Compound, Symmetry, Case, Method, Result, measured
tetragonal In4As3P, P-42m, "(001) biaxial strain, ε∥ = +1.6%", PBE, lattice constant a 6.231 Å; lattice constant c 6.023 Å, -
calcite-type GaBO3, R-3c, "Cd substituting for B, 1 in 8", PBE, lattice constant a 4.715 Å; lattice constant c 14.57 Å; mean distance from the doped site to its 3 nearest neighbours 2.048 Å; change in volume per atom 4.905 %, -
orthorhombic W2S3Se, Pmn21, "Bi replacing Se, substitution level 1/4", PBE+D3(BJ), lattice constant a 3.174 Å; lattice constant b 12.71 Å; lattice constant c 5.521 Å; mean distance from the doped site to its 3 nearest neighbours 2.876 Å; change in volume per atom 2.741 %, -
tetragonal scheelite VBiO4, -, -, PBEsol, lattice constant a 5.112 Å; lattice constant c 11.57 Å; density 7.117 g/cm³; mean distance to the nearest neighbour 1.843 Å; mean distance from Bi to its 8 nearest neighbours 2.440 Å, "a = 5.147, c = 11.722 Å (tetragonal scheelite type); VBiO4 (pucherite, Pbcn): density = 6.69 g/cm³"
tetragonal HfO2, P42/nmc, "Ti replacing Hf, -3% biaxial strain in the (001) plane, 1/8 doping", PBE, lattice constant a 3.481 Å; lattice constant c 5.308 Å; mean distance from the doped site to its 4 nearest neighbours 1.883 Å; change in volume per atom -0.577 %, -
GaAl6P5As2, R3m, "Ge substituting for As (next to 4 Al), 1 in 6", PBE, lattice constant a 3.931 Å; lattice constant c 67.94 Å; mean distance from the doped site to its 4 nearest neighbours 2.460 Å; change in volume per atom 0.220 %, -
wurtzite BAs, -, "P replacing As, substitution level 1/18", PBE, lattice constant a 3.378 Å; lattice constant c 5.591 Å; mean distance from the doped site to its 4 nearest neighbours 1.996 Å; change in volume per atom -0.943 %, -
tetragonal InScYN3, I4mm, -, PBEsol, lattice constant a 3.304 Å; lattice constant c 14.01 Å; density 6.311 g/cm³; mean distance to the nearest neighbour 2.251 Å; shortest distance between two atoms 2.207 Å, -
rhombohedral Au3Rb2KSb2, R-3m, -, r²SCAN, lattice constant a 6.493 Å; lattice constant c 21.85 Å, -
monoclinic SnZrS2Se2, Pm, -, PBE+D3(BJ), lattice constant a 5.888 Å; lattice constant b 3.707 Å; lattice constant c 6.530 Å; density 5.037 g/cm³; mean distance to the nearest neighbour 2.588 Å; β of the conventional cell 92.10 °, -
rhombohedral CdMg3Li4, R-3m, "Au replacing Mg (14-fold site), 8.33% Au-doped", LDA, lattice constant a 4.624 Å; lattice constant c 22.77 Å; mean distance from the doped site to its 14 nearest neighbours 2.945 Å; change in volume per atom -2.021 %, -
A15 SnZr3, -, -, PBEsol, lattice constant a 5.567 Å, a = 5.63 Å (diffraction)
trigonal Ti4HfSe10, P-3m1, "Sb replacing Se (site 4 of 5), 3.33% Sb-doped", PBE+D3(BJ), lattice constant a 3.531 Å; lattice constant c 29.47 Å; mean distance from the doped site to its 3 nearest neighbours 2.788 Å; change in volume per atom 0.118 %, -
CrTaS4, P-6m2, "Sn substituting for Cr, 1 in 4", rev-vdW-DF2, lattice constant a 3.297 Å; lattice constant c 12.01 Å; mean distance from the doped site to its 6 nearest neighbours 2.555 Å; change in volume per atom 6.388 %, -
tetragonal Al2FeCr, P4/mmm, "W replacing Cr, substitution level 1/8", LDA, lattice constant a 2.835 Å; lattice constant c 6.066 Å; mean distance from the doped site to its 14 nearest neighbours 2.770 Å; change in volume per atom 0.897 %, -
Fe2CoPd, P4/mmm, "Cu substituting for Co, 25% Cu", PBE, lattice constant a 2.714 Å; lattice constant c 6.928 Å; mean distance from the doped site to its 12 nearest neighbours 2.586 Å; change in volume per atom 0.238 %, -
orthorhombic ThGe2, Cmmm, -, r²SCAN, lattice constant a 4.012 Å; lattice constant b 16.93 Å; lattice constant c 4.152 Å; density 8.886 g/cm³; mean distance to the nearest neighbour 2.833 Å; shortest distance between two atoms 2.548 Å, ThGe2 (phase not stated): density = 8.64 g/cm³ (theoretical)
orthorhombic Ta2O5, Cmmm, "(001) biaxial strain, ε∥ = +0.8%", PBEsol, lattice constant a 3.870 Å; lattice constant b 13.11 Å; lattice constant c 3.857 Å, -
CsRbSb2O6, Fm-3m, "Tl substituting for Rb, 1 in 4", r²SCAN, lattice constant a 8.175 Å; mean distance from the doped site to its 12 nearest neighbours 2.833 Å; change in volume per atom 0.419 %, -
hexagonal AgSrAs, P63/mmc, -, PBEsol, lattice constant a 4.490 Å; lattice constant c 8.293 Å, "a = 4.529, c = 8.291 Å (diffraction)"
orthorhombic NiSi, Pmmn, "Al replacing Si, 12.5% Al-doped", PBEsol, lattice constant a 2.944 Å; lattice constant b 3.279 Å; lattice constant c 4.724 Å; mean distance from the doped site to its 6 nearest neighbours 2.411 Å; change in volume per atom 0.829 %, -
Ga3AlN2P2, P3m1, "O substituting for N (next to 3 Al and 1 Ga), 1 in 8", PBEsol, lattice constant a 3.549 Å; lattice constant c 11.56 Å; mean distance from the doped site to its 4 nearest neighbours 2.225 Å; change in volume per atom 2.141 %, -
TaTiSi2, -, "(100) film, about 10 Å thick (on the ordered crystal's own axes)", LDA, lattice constant a 4.453 Å; lattice constant b 7.452 Å; mean distance to the nearest neighbour 2.538 Å; height between the outermost atoms 8.864 Å, -
zinc blende BP, -, -, PBEsol, lattice constant a 4.521 Å; density 3.004 g/cm³; mean distance to the nearest neighbour 1.957 Å; mean distance from B to its 4 nearest neighbours 1.957 Å, "a = 4.538 Å, density = 2.9 g/cm³ (cubic, 298 K)"
alpha-Zr, P63/mmc, -, PBEsol, lattice constant a 3.184 Å; lattice constant c 5.122 Å; density 6.736 g/cm³; mean distance to the nearest neighbour 3.153 Å; mean distance from Zr to its 12 nearest neighbours 3.168 Å, "a = 3.231, c = 5.148 Å, density = 6.49 g/cm³ (hexagonal)"
Cs3AlF6, Fm-3m, "H substituting for F, 1 in 24", PBE, lattice constant a 9.420 Å; mean distance from the doped site to its nearest neighbour 1.740 Å; change in volume per atom -0.066 %, -
trigonal ZnCdO2, P3m1, "N replacing O (site 2 of 8), 4.17% N-doped", r²SCAN, lattice constant a 3.400 Å; lattice constant c 22.48 Å; mean distance from the doped site to its 4 nearest neighbours 2.002 Å; change in volume per atom 0.048 %, -
orthorhombic TiZr2HfO8, Cmm2, -, PBEsol, lattice constant a 6.750 Å; lattice constant b 6.756 Å; lattice constant c 6.326 Å; density 6.180 g/cm³; mean distance to the nearest neighbour 2.017 Å; mean distance from Ti to its 6 nearest neighbours 1.981 Å, -
hexagonal Mo3NaSe3, P63/m, "Li replacing Na, substitution level 1/4", PBE, lattice constant a 8.863 Å; lattice constant c 4.506 Å; mean distance from the doped site to its 12 nearest neighbours 3.449 Å; change in volume per atom 0.297 %, -
orthorhombic PtRhRu2, Pmm2, "Au replacing Ru (next to 2 Pt, 4 Rh and 6 Ru), 12.5% Au-doped", PBEsol, lattice constant a 2.727 Å; lattice constant b 4.378 Å; lattice constant c 4.701 Å; mean distance from the doped site to its 12 nearest neighbours 2.758 Å; change in volume per atom 1.728 %, -
monoclinic BiScLi2S4, C2/m, -, PBEsol, lattice constant a 12.33 Å; lattice constant b 3.776 Å; lattice constant c 6.675 Å; density 4.298 g/cm³; mean distance to the nearest neighbour 2.618 Å; mean distance from Bi to its 6 nearest neighbours 2.763 Å, -
trigonal Si2CGe, P3m1, "B replacing C, substitution level 1/9", PBEsol, lattice constant a 3.427 Å; lattice constant c 5.949 Å; mean distance from the doped site to its 4 nearest neighbours 2.059 Å; change in volume per atom 0.782 %, -